Calculated properties

ordered In0.75Al0.25Bi (space group No. 6) by MACE-MPA-0 (machine-learned potential) → V/N 37.8 Å3/atom
FePdNi (space group No. 107) by MACE-MPA-0 (machine-learned potential) → V/N 13.0 Å3/atom
LaPd2Cd (space group R-3m) by PBEsol → V/N 21.3 Å3/atom
Ti2Sn2PtS10 (space group P-3m1) by rVV10 → V/N 21.2 Å3/atom
ordered MgS0.2Te0.8 (space group No. 160) by HSE06 → V/N 31.4 Å3/atom
Sr2CuO2Se (space group No. 123) by PBEsol → V/N 17.3 Å3/atom
PdSe2 (space group No. 61) by rev-vdW-DF2 → V/N 20.6 Å3/atom; vs measured: volume = 21.20 Å³/atom (diffraction)
NiCuIn (space group F-43m) by optB88-vdW → V/N 16.6 Å3/atom